Computed values

Within r2SCAN+U, MoF3 in Pm-3m is found to have a volume of 17.4 Å³/atom. In experiments on it, the volume is 14.81 Å³/atom (diffraction). Within DFT-HSE06, KCo3CrS5 in R3m is found to have a band gap by HSE06 of 2.05 eV. Within r2SCAN+D4, AlSb2S2Br5 in P-1 is found to have a density of 3.65 g/cm³ and an energy above competing phases of 34 meV/atom. Within DFT-HSE06, Ni3V2O8 in R-3m is found to have a calculated least direct gap of 3.78 eV. Measurements on Ni3V2O8 (Kagome staircase, Cmce) find a band gap of 2.29 eV (single crystal, 300 K, optical absorption).